Calculated properties

[r2SCAN] CaHf2P3 (space group P-3m1): volume = 20 Å^3/atom
[PBEsol] Ca7O48PdPt24 (space group Cmmm): volume = 12 Å^3/atom
[HSE06] Cd2N4SiSn (space group Pmn2_1): volume = 14 Å^3/atom
[r2SCAN] Re (rhenium) (space group Im-3m): volume = 15 Å^3/atom [expt.: Re (P63/mmc): volume 14.71 Å³/atom (diffraction)]
[r2SCAN] S2ScY (space group R-3m): volume = 19 Å^3/atom
[r2SCAN+rVV10] Nd2CuTe4 (space group P21): volume = 29 Å^3/atom
[r2SCAN+rVV10] AsCaS3 (space group P2_1/c): volume = 23 Å^3/atom
[r2SCAN] B4Co2Ti (space group Immm): volume = 8 Å^3/atom